Calculated properties

Te, slab cut parallel to the (001) plane, ~10 Å thick, outermost Te replaced by S; r2SCAN meta-GGA; work function: 6.4 eV
Lu2Al2GeSi (Imm2), (100) surface, 7.9 Å film; RPBE+D3; work function: 3.5 eV
orthorhombic KHg₂(110) surface (#74), d_slab = 4.5 Å; DFT (PBE); work function: 2.8 eV
In6Sn (C2/m), (110) surface, 9.7 Å film; revPBE; work function: 3.7 eV
OsO2 (P42/mnm), (001) surface, 9.6 Å film; PW91; work function: 3.9 eV
trigonal ordered W₀.₅Mo₀.₅N(112̄0) surface (#156), d_slab = 7.2 Å; r2SCAN meta-GGA; work function: 4.0 eV
orthorhombic CoCuAl₂(010) surface (#65), d_slab = 14.0 Å; DFT-LDA; work function: 4.7 eV
Au3In2Sb (C2/m), (010) surface, 10.5 Å film; DFT (PBE); work function: 4.1 eV
AuCu, slab cut parallel to the (110) plane, ~10 Å thick, outermost Au replaced by Ti; DFT (PBE); work function: 4.0 eV
NbRu2Al (P4/mmm), (110) surface, 6.6 Å film; DFT (PBE); work function: 4.6 eV
WP, (100) film, about 8 Å thick; WC; work function: 5.2 eV
In2SbBi (P4mm), sheet, 1 layer; rVV10; work function: 4.8 eV
monoclinic VSnS₄ (#12), isolated sheet, 1L; PW91; work function: 6.0 eV
trigonal HfSeTe (#156), isolated sheet, thickness of 2 layers; DFT-LDA; work function: 5.1 eV
cubic SrSi₂(001) surface, d_slab = 6.5 Å; WC; work function: 3.2 eV
C54 TiSi2 (Fddd), (001) surface, 8.5 Å film; DFT (PBEsol); work function: 3.8 eV; vs experiment: TiSi2 (Fddd): work function 3.95 eV
monoclinic TaMoO₄ (#6), isolated sheet, 1L; DFT (PBE); work function: 7.2 eV
FeSi-type RuSi(001) surface (#198), d_slab = 9.4 Å; DFT (PBEsol); work function: 4.7 eV
monoclinic TiSnSSe₃ (#8), isolated sheet, thickness of 2 layers; DFT-LDA; work function: 6.0 eV
TaC, (001) film, about 11 Å thick, with Hf for the outermost Ta; DFT (PBEsol); work function: 3.2 eV
HfVO4 (P21), (001) surface, 5.0 Å film; r2SCAN meta-GGA; work function: 3.2 eV
trigonal BaSi₂(112̄0) surface (#164), d_slab = 4.1 Å; r2SCAN meta-GGA; work function: 3.2 eV
tetragonal TiCoNiAl(110) surface (#99), d_slab = 8.3 Å; DFT (PBE); work function: 4.0 eV
rhombohedral ReSSe (#160), isolated sheet, thickness of 2 layers; PBE+D3(BJ) (remark: doubtful); work function: 4.2 eV
tetragonal Ti₂N(001) surface (#141), d_slab = 6.5 Å; DFT-LDA; work function: 3.8 eV
alpha-Zr(0001) surface, d_slab = 15.4 Å; RPBE; work function: 4.1 eV; vs experiment: Zr (P63/mmc): work function 4.05 eV (photoelectric measurement)
TaNbC2 (C2/m), (100) surface, 4.4 Å film; r2SCAN meta-GGA; work function: 3.2 eV
monoclinic Hf₂Sn₂Se₃S₅ (#8), isolated sheet, thickness of 2 layers; PBE+D3(BJ) (remark: doubtful); work function: 6.2 eV
rhombohedral Ag(0001) surface (#166), d_slab = 14.2 Å; PW91; work function: 4.4 eV; vs experiment: Ag (phase not stated): work function 4.1 eV (adjusted value, contact potential)
L12 Fe₃Ni(111) surface (#221), d_slab = 8.0 Å; DFT (PBEsol); work function: 5.0 eV
Cu₂Al₃, slab cut parallel to the (0001) plane, ~10 Å thick, outermost Al replaced by Sn; DFT (PBE); work function: 4.2 eV
monoclinic ZrPtSe₂Te₂ (#6), isolated sheet, thickness of 2 layers; DFT-LDA (remark: doubtful); work function: 5.1 eV